Computed values

Ti2CS (P63/mmc) | revPBE+D3 | lattice constant a: 3.141 Å | lattice constant c: 11.070 Å; vs measured: a = 3.209, c = 11.21 Å (Ti4C2S2 type, 298 K)
rock-salt YSb (Fm-3m, No. 225) | optB86b-vdW | lattice constant a: 6.154 Å; vs measured: a = 6.165 Å (diffraction)
MoVO₅ (P4/n, No. 85) | DFT (r2SCAN) | lattice constant a: 6.588 Å | lattice constant c: 4.340 Å; vs measured: a = 6.608, c = 4.265 Å (diffraction)
IrSe₂ (Pnma, No. 62) | MS2 | lattice constant a: 20.966 Å | lattice constant b: 3.752 Å | lattice constant c: 5.935 Å; vs measured: a = 20.94, b = 3.74, c = 5.93 Å (diffraction, on the paper's own axes)